DFT results

[rev-vdW-DF2] orthorhombic copper carbodiimide in Cmcm: volume = 10.8 Å³ per atom; vs experimental value: volume 10.86 Å³/atom (diffraction)